DFT-PBEsol run on AgCdGaTe3 [P1, no. 1], Cm site ordering, fraction of unlike pairs = 71% (remark: doubtful: it relaxed to a cell whose proportions differ from the given one's by over 8%) finished: cell volume per atom = 31.2 Å³ per atom
DFT (r2SCAN) run on ordered Mg0.5Cd0.25Zn0.25Te [Cm, no. 8], uniaxial strain ε = -0.5% along [001] finished: cell volume per atom = 32.7 Å³ per atom
LAK run on TaTi3C2Ge2 [Pmm2, no. 25] finished: cell volume per atom = 14.7 Å³ per atom
DFT (LDA) run on Au2CoSn [P4/mmm, no. 123] finished: cell volume per atom = 16.6 Å³ per atom
rev-vdW-DF2 run on 4Hc-TaSe2 [P6_3mc, no. 186] finished: cell volume per atom = 21.9 Å³ per atom; vs observed: volume 21.75 Å³/atom (diffraction)
rev-vdW-DF2 run on Hf2ZrTiSe8 [P2], +0.8% biaxial strain in the (100) plane finished: cell volume per atom = 24.4 Å³ per atom
HISS run on Hf2ZrVN4 [Pmmm, no. 47], under 3 GPa finished: cell volume per atom = 11.1 Å³ per atom
DFT (r2SCAN) run on LiSc2CSn [P4/mmm, no. 123] finished: cell volume per atom = 17.5 Å³ per atom
rMS-RPBEl run on RbY2TlSe4 [P-6m2, no. 187] finished: cell volume per atom = 31.0 Å³ per atom
hybrid DFT (HSE06) run on Nb3Ni2 [P6_3/mmc, no. 194] finished: cell volume per atom = 16.2 Å³ per atom
DFT-PBEsol run on Fe5B2Si [I4/mcm, no. 140], uniaxial strain ε = +1.6% along [100] finished: cell volume per atom = 9.4 Å³ per atom
DFT (r2SCAN) run on SnGe2SeTe2 [Cm, no. 8], uniaxial strain ε = +0.75% along [010] finished: cell volume per atom = 28.4 Å³ per atom